Simulation summary

TaW3Mo4 (Pmm2) | PET-OMAD-S (machine-learned potential) | bulk elastic modulus: 268 GPa
Cs2PbClI4Br (I4mm) | hybrid DFT (HSE06) | formation energy per atom: -1.11 eV atom⁻¹
V4GaGe (P4/mmm), ε_biax = -2% in the (001) plane | DFT (r2SCAN) | V/N: 13.2 Å3/atom
Ga3AlN4 (R3m), -0.8% uniaxial strain along [11-20] | PET-OMat-S (machine-learned potential) | E(ε) − E(0): 0.643 meV atom⁻¹ | applied uniaxial stress (σ > 0 for tension): -2.299 GPa
HgGaAlS3Se (P1) | MVS (remark: doubtful) | harmonic average of the effective mass of holes over crystal directions: 0.592 mₑ
CsAg2TlCl4 (P2/m), cell parameters taken from CsK2TlCl4 | DFT (r2SCAN) | calculated Eg^dir: 2.961 eV
NbCu (P63/mmc) | HISS | V/N: 16.2 Å3/atom
BeZn2Te3 (P3m1), P = 2 GPa | hybrid DFT (HSE06) | volume change: -3.552 %
bismuth sulfoiodide (P3m1) | vdW-DF3-opt1 (remark: without LO-TO splitting) | highest Γ-point phonon frequency: 235 cm⁻¹; vs experimental value: BiSI (Pnma): highest zone-centre phonon = 284 cm⁻¹ (film, Raman)
tungsten oxytribromide (C2/m), uniaxially strained by -1% along [100] | vdW-DF-cx | mean density of states in a window of roughly ±0.2 eV centred on EF: 0.971 states/eV per atom | E(ε) − E(0): 0.164 meV atom⁻¹ | applied uniaxial stress (σ > 0 for tension): -0.289 GPa
NaLi2BrI2 (I4/mmm), P = 1 GPa | MS1 | calculated Eg^dir: 5.163 eV
AgCuSc2Se4 (I-4), P = 4 GPa | DFT (r2SCAN) | lattice parameter a: 5.692 angstrom | lattice constant c: 11.99 angstrom | crystal density: 4.936 g cm⁻³ | nearest-neighbor distance averaged over all atoms: 2.446 angstrom | average distance from the Sc site to its 4 nearest neighbors: 2.535 angstrom